Calculations on hexagonal ordered Ga₀.₅Al₀.₅Se in P6̄m2, No. 187 (-2% equibiaxial strain in (0001)) with PBEsol+D3(BJ) yield a harmonic average of the effective mass of holes over crystal directions of 0.311 m_0, a ΔE vs. the undeformed cell of 7.611 meV/atom and a mean biaxial stress (tension positive) of -2.590 GPa.
Calculations on layered CrLiO₂ with DFT-r2SCAN (remark: not the ground state) yield a harmonic average of the effective mass of holes over crystal directions of 3.497 m_0 and a maximum spin magnetic moment on a single atom of 2.871 Bohr magnetons. As measured, it has an ordered moment of 2.68 μB (for Cr, give or take 0.13).
Calculations on urea phase I (CH₄N₂O) with rVV10 yield a harmonic average of the effective mass of holes over crystal directions of 4.743 m_0.
Calculations on orthorhombic ordered GeS₀.₅Se₀.₅ in Pmn2₁, No. 31 (+1.6% equibiaxial strain in (010)) with rev-vdW-DF2 yield a harmonic average of the effective mass of holes over crystal directions of 0.397 m_0, a ΔE vs. the undeformed cell of 3.017 meV/atom and a mean biaxial stress (tension positive) of 1.417 GPa.
Calculations on rhombohedral CB₄Cl₆O in R3m, No. 160 (+4.5% shear deformation between [0001] and [112̄0]) with HSE06+D3 (remark: doubtful) yield a harmonic average of the effective mass of holes over crystal directions of 4.213 m_0.
Calculations on CsBiSSe in R3m (-1.6% biaxial strain in the (0001) plane) with DFT-HSE06 (remark: doubtful) yield a harmonic average of the effective mass of holes over crystal directions of 0.647 m_0.
With DFT-PBEsol, we obtain for Pb6Mg4Se4TeS5 in Pm a harmonic average of the effective mass of holes over crystal directions of 0.182 m_0.
Calculations on Al6Ge5 in R-3c with vdW-DF-cx yield a harmonic average of the effective mass of holes over crystal directions of 0.295 m_0.